Calculated properties

crystal  space group  method  atomic volume [Å^3/atom]  experiment
O8 Rb1 Se2 Tl1  R-3, #148  DFT (r2SCAN)  16.3  -
F1 K1 Mo2 O6  C2/c, #15  DFT (r2SCAN)  13.8  -
Al2 Co1  P-62m, #189  DFT (r2SCAN)  12.8  -
Cr1 N2 Se2  C2/m, #12  r²SCAN+rVV10  20.2  -
Br4 Ga2 Pb1  Cmmm, #65  r²SCAN+rVV10  33.4  -
As1 Cs2 Se6 U1  P-3m1, #164  r²SCAN+rVV10  31.2  -
C1 Cl18 Li1 W6  P1, #1  r²SCAN+U  24.7  -
Be1 Cs2 Se2  Cmmm, #65  r²SCAN+rVV10  35.4  -
Au1 Sc1 Zn3  Imm2, #44  DFT (r2SCAN)  16.5  -
Al1 Co1 Cr1 Ir1  F-43m, #216  DFT (r2SCAN)  12.7  -
Zr4Pd3Pt  Pm  DFT (r2SCAN)  19.0  -
Y4SiSe3  Pm-3m  DFT (r2SCAN)  24.2  -
Co7 Ni1  Fm-3m, #225  DFT (r2SCAN)  10.8  -
Al2 Si2 Sr1  P-3m1, #164  DFT (r2SCAN)  22.6  -
K3 La1 Te6 Y2  C2/m, #12  r²SCAN+rVV10  36.1  -
YGaSn2  P4/mmm  DFT (r2SCAN)  23.7  -
In3 Ir2 Ti2 Zr1  Amm2, #38  DFT (r2SCAN)  18.5  -
Ba4 Bi3 Cu1 O12  Im-3m, #229  DFT (r2SCAN)  15.3  -
RbTaWO6  Imma  DFT (r2SCAN)  15.4  -
Ce2 Co1 In8  P4/mmm, #123  DFT (r2SCAN)  24.1  volume 23.98 Å³/atom (diffraction)
La4RuAu3  Pm  DFT (r2SCAN)  26.8  -
Co1 W2  I4/mcm, #140  DFT (r2SCAN)  14.0  -
Co1 Pu2 Rb1 S4  Cmcm, #63  DFT (r2SCAN)  24.4  -
Ba1 In1 Pt1 Sn2  Imm2, #44  DFT (r2SCAN)  27.1  -
beta-Mg3As2  P-3m1  DFT (r2SCAN)  21.2  Mg3As2 (Pn-3m): volume 22.70 Å³/atom (diffraction)
C7H9N3O4  P-1, #2  r²SCAN+rVV10  8.8  volume 9.62 Å³/atom (298 K, diffraction)
K2LiCdBr5  Cmc21  r²SCAN+rVV10  29.1  -
Cl8 Li1 Rb3 Tl4  C2/m, #12  r²SCAN+rVV10  31.7  -
Pd1 Pt2 Sr2  Immm, #71  DFT (r2SCAN)  23.1  -
In2 K2 O5 Rb4  C2/m, #12  DFT (r2SCAN)  21.9  -
Ga1 Pd4 Ti1 Zn2  P4/mmm, #123  DFT (r2SCAN)  14.4  -
Au3 Ca3 Mg1  Cmcm, #63  DFT (r2SCAN)  24.7  -